Task: estimate the r2SCAN result for La₂Y₂BiSb in Imma, No. 74.
Answer: atomic volume 32.1 Å³/atom

Task: estimate the rVV10 result for TaMoSe₃Te in P3m1, No. 156.
Answer: atomic volume 23.4 Å³/atom

Task: estimate the r²SCAN+rVV10 result for Al₄As₃Sb in Pmm2, No. 25 (ε_biax = -0.5% in the (001) plane).
Answer: atomic volume 24.1 Å³/atom

Task: estimate the r2SCAN result for ScLiS₂ in R-3m, No. 166.
Answer: atomic volume 22.7 Å³/atom

Q: What does rVV10 give for fluorite-type PtGa₂ (under uniaxial strain of -1% in the [001] direction)?
A: The atomic volume is 18.8 Å³/atom.
As measured, unstrained PtGa2 (Fm-3m) has a volume of 17.21 Å³/atom (diffraction).

Q: What does rigid-ion Morse (force field) give for SnGeO₄ in P2₁/c, No. 14?
A: The atomic volume is 10.0 Å³/atom.

Task: estimate the HSE06 result for BaPdZnIn in R3m, No. 160.
Answer: atomic volume 27.4 Å³/atom

Q: What does HSEsol give for CaCo₂Si₂ in I4/mmm, No. 139?
A: The atomic volume is 14.3 Å³/atom.

Task: estimate the HSE06 result for Sr₂Fe₂OSe₂F₂ in I4/mmm, No. 139 (8 GPa).
Answer: atomic volume 15.9 Å³/atom

Q: What does OFR2 give for IrRh in P-6m2, No. 187?
A: The atomic volume is 13.9 Å³/atom.

Task: estimate the PET-OMat-S (machine-learned potential) result for ZnNiP in F-43m, No. 216.
Answer: atomic volume 14.0 Å³/atom

Q: What does SCAN+rVV10 give for TePI in P3m1, No. 156?
A: The atomic volume is 29.6 Å³/atom.

Task: estimate the r2SCAN result for Pt₃In₄ in R-3m, No. 166.
Answer: atomic volume 19.5 Å³/atom

Q: What does SCAN+rVV10 give for C in R-3m, No. 166?
A: The atomic volume is 8.9 Å³/atom.
As measured, C (Fd-3m) has a volume of 5.67 Å³/atom (293 K, diffraction).

Task: estimate the SevenNet-0 (machine-learned potential) result for YGe in P2₁/m, No. 11.
Answer: atomic volume 23.1 Å³/atom

Task: estimate the rev-vdW-DF2 result for PtGeSe in Pca2₁, No. 29.
Answer: atomic volume 19.2 Å³/atom
In the lab, it shows a volume of 18.24 Å³/atom (diffraction).